Simulation summary

hexagonal ScNb3O6 [P6_322] | HSE06 | computed band gap: 1.91 eV
monoclinic CsZnGaTe3 [C2/c] | HSE06 | computed band gap: 2.10 eV
trigonal ZnGeTeO6 [P312] | HSE06 | computed band gap: 3.93 eV
orthorhombic Sr(N3)2 [Fddd] | PBE0 | computed band gap: 5.75 eV
Si4B30As4P [P-1] | HSE06 | computed band gap: 3.25 eV
monoclinic Se2S [C2] | HSE06 | computed band gap: 2.33 eV
Pr(SH)2Br [P21/m] | HSE06 (remark: 4f levels left out) | computed band gap: 3.54 eV
CsGeI3 [R3m] | HSE06 | computed band gap: 1.11 eV [experimental value: band gap 1.6 eV]